Simulation summary

r²SCAN+rVV10 run on Tl3KCl4 (Pm-3m, cubic) finished: magnetic moment per atom = 0.0 μB per atom
GGA-PBEsol run on FeNbSi (Pnma, orthorhombic) finished: heat of formation = -0.7 eV per atom
r²SCAN+rVV10 run on Cs6AlSb3 (P21/m) finished: cell volume per atom = 44 Å³/atom [measured: volume = 44.02 Å³/atom (diffraction)]
r²SCAN run on CuTl3F6 (C2/m, monoclinic) finished: heat of formation = -1.9 eV per atom
GGA-PBE run on Fe2CsF7 (P4/mmm, tetragonal) finished: heat of formation = -2.3 eV per atom
HSE run on Na2MgSi (P63/mmc) finished: calculated band-gap energy = 0.4 eV
HSE run on ordered YBr0.5Cl2.5 (P21/m, monoclinic) finished: calculated band-gap energy = 4.7 eV
r²SCAN run on Bi2Mn3Sb (P63/mmc, hexagonal) finished: calculated band-gap energy = 0.0 eV
r²SCAN run on PdNa (P-6m2, hexagonal) finished: density ρ = 6.27 g cm⁻³, energy relative to competing phases = 72 meV/atom, cohesive energy of the solid = 2.65 eV per atom, N(EF) = 0.30 per eV per atom
r²SCAN+U run on CsCrO3Cl (caesium chlorochromate) (R3m, rhombohedral), no spin finished: heat of formation = -1.8 eV per atom
r²SCAN run on RhNi3Zr4 (Amm2, orthorhombic) finished: density ρ = 7.88 g cm⁻³, energy relative to competing phases = 9 meV/atom, cohesive energy of the solid = 5.82 eV per atom, N(EF) = 0.69 per eV per atom
GGA-PBE run on TlCsF4 (P4/mmm, tetragonal) finished: magnetic moment per atom = 0.0 μB per atom
r²SCAN run on Cd2EuAs2 (P-3m1, trigonal) finished: density ρ = 6.97 g cm⁻³, energy relative to competing phases = -85 meV/atom, cohesive energy of the solid = 2.79 eV per atom, N(EF) = 0.04 per eV per atom
r²SCAN run on SnRuTe (Pmn21) finished: cell volume per atom = 22 Å³/atom
GGA-PBE run on Ni2Sc5Si (I4/mcm, tetragonal), no spin finished: calculated band-gap energy = 0.0 eV
r²SCAN+rVV10 run on MnTl2O4 (C2/m, monoclinic) finished: magnetic moment per atom = 0.1 μB per atom